## Cd2CsP2Rb [P-3m1, no. 164], (11-20) facet, 6.6-Å-thick slab
mBEEF results
ionisation energy: 3.9 eV

## LaRhNiSnSb [P4/nmm], neutral Rh-on-Sb antisite, 30-atom cell
HSE06 results
D(E) averaged from about 0.4 eV below to about 0.4 eV above E_F: 0.494 states/eV per atom

## Se3Sn3Te [P2_1/m, no. 11], (001) facet, 11.6-Å-thick slab
MACE-MPA-0 (machine-learned potential) results
surface energy per unit area: 0.1 J/m²

## Mo3VS6Se2 [P3m1], neutral S-on-Se antisite (site 1 of 2), 36-atom cell, from the pure elements
HSE06+D3(BJ) results
remark: doubtful: it includes the strain energy of another functional's geometry
formation energy: -0.4 eV

## BaMnPtO6 [P312], (11-20) surface, 7.7 Å film
PBEsol+DMFT results
largest local d moment surviving at long times in the paramagnet: 2.874 μB
maximum instantaneous local moment of a d shell: 3.098 μB

## BaCd2K2Te4 [C2/m, no. 12], (010) facet, 4.6-Å-thick slab
HSE06 results
ionisation energy: 5.0 eV

## Ag2Au3In4 [P3m1, no. 156], (11-20) facet, 9.0-Å-thick slab
vdW-DF3-opt1 results
remark: doubtful
D(E) averaged from about 0.2 eV below to about 0.2 eV above E_F: 0.426 states/eV per atom

## ClK2N2, (010) surface slab, thickness ≈ 8 Å, indices referred to the ordered cell, Cs substituted for the outermost K
MS-PBEl results
calculated VBM–CBM gap: 0.0 eV

## PdPt4Ru [P4/mmm, no. 123], (110) facet, 5.8-Å-thick slab
PBEsol results
D(E) averaged from about 0.2 eV below to about 0.2 eV above E_F: 1.459 states/eV per atom

## HfRhSn [P-62c, no. 190]
r2SCAN results
lattice parameter along the a axis: 7.326 Å
c: 7.219 Å
measured: a = 7.32, c = 7.148 Å (single crystal, single-crystal X-ray diffraction)

## Fe2Co2Al7 [C2/m]
PET-OMat-S (machine-learned potential) results
formation energy per atom: -0.4 eV/atom

## Al3Ga2Zn2 [P-1, no. 2], neutral point defect V_{Al} (next to 6 Al, 2 Ga and 4 Zn), supercell size: 28 atoms
PBEsol results
D(E) averaged from about 0.4 eV below to about 0.4 eV above E_F: 0.371 states/eV per atom

## FeIr2Ni8 [C2/m, no. 12]
PBEsol results
lattice parameter along the a axis: 12.76 Å
lattice constant b: 3.558 Å
c: 5.652 Å
calculated density: 12.25 g/cm³
mean nearest-neighbour (NN) spacing: 2.463 Å
conventional-cell β: 106.0 deg

## NiRuSi [Pnma, no. 62], (100) facet, 8.2-Å-thick slab
HSE06 results
electron work function: 4.3 eV

## Cd2Hg2Se2Te3Zn [Cm, no. 8]
PET-OMAD-S (machine-learned potential) results
bulk modulus K: 45 GPa

## B6MoZr2 [P6/mmm, no. 191], point defect Sc_{Zr}, substitution level 1/12
PBEsol results
ΔE_sub: -0.2 eV

## Co4Fe5Ni [P4/m, no. 83], (110) facet, 8.8-Å-thick slab
HSEsol results
net magnetization: 2.5 μB per atom

## HfSeTe [F-43m, no. 216]
MACE-MPA-0 (machine-learned potential) results
mean atomic volume: 30 Å3/atom

## cubic O3W, point defect Pt_{W}, 25% Pt doping
PBEsol results
total spin magnetic moment of the cell: 2 μB
maximum atom-resolved spin moment: 0.464 μB

## K4Pd2Se3Te [Cm, no. 8]
HSE06 results
calculated density: 4.102 g/cm³
mean nearest-neighbour (NN) spacing: 2.847 Å
lattice parameter along the a axis: 12.22 Å
lattice constant b: 3.839 Å
c: 12.67 Å
conventional-cell β: 89.88 deg

## TiRuP [P-62m], (10-10) surface, 5.4 Å film
PBEsol results
surface energy per unit area: 2.7 J/m²

## NTa2 [P-31m, no. 162], point defect Sc_{Ta}, substitution level 1/18
r2SCAN results
D(E) averaged from about 0.4 eV below to about 0.4 eV above E_F: 0.288 states/eV per atom

## As2In5Sb3 [C2/m, no. 12], neutral point defect Sb_{In} (site 3 of 3), 30 atoms per supercell, pure elements as reference
MACE-MPA-0 (machine-learned potential) results
formation energy: 0.1 eV

## Bi2OS2 [C2/m, no. 12], 2D sheet, number of layers: 1
HISS+SOC results
CBM effective mass: 0.66 m_e